Computed values

* Pt3PdSi4 (space group Pm): DFT-PBEsol ΔEf -0.7 eV/atom
* SrTaNO2 (space group Pmc21): DFT-PBEsol energy difference ΔE with respect to the I4/mcm phase -36.09 meV/atom
* KBSi2O6 (space group P212121), under 1.5 GPa: DFT (r2SCAN) cell volume per atom 12 A^3/atom; vs measured: KBSi2O6 (P212121) at ambient pressure: volume = 12.23 Å³/atom (diffraction)
* LiGaS2 (space group P21), +3.6% uniaxial strain along [100], other dimensions held: DFT-PBEsol uniaxial tensile stress (negative in compression) 2.462 GPa
* cubic perovskite PbSnO3, relaxed from Pmmm: hybrid DFT (HSE06) (remark: doubtful: it includes the strain energy of another functional's geometry) energy difference ΔE with respect to the Pm-3m phase -0.03 meV/atom
* PbCaF4 (space group R-3m): DFT-PBEsol Debye temperature derived from elastic moduli 295.8 K
* NaGaO2 (space group R-3m): GLLB-SC (remark: doubtful) directional harmonic mean hole mass ⟨1/mh*⟩⁻¹ 1.647 mₑ
* ScBN2 (space group Pmm2), lattice parameters set to AlBN2 values: r²SCAN+rVV10 ⟨dNN⟩ 1.506 Å, ⟨d⟩ from the Sc site to its 3 NNs 1.842 Å
* RuPtNi2Al8 (space group C2): PET-OMat-S (machine-learned potential) (remark: without LO-TO splitting) maximum zone-center phonon frequency (no LO-TO splitting) 383 cm-1
* HfWO4 (space group I-4m2): r²SCAN+rVV10 N(E) within ~0.2 eV of EF 0.398 states/eV per atom
* ordered Sn0.75Ge0.25O2 (space group Cmmm): MACE-MPA-0 (machine-learned potential) cell volume per atom 12 A^3/atom
* SnSi2 (space group Imm2), lattice parameters set to GeSi2 values: DFT (r2SCAN) calculated bandgap energy 0.2 eV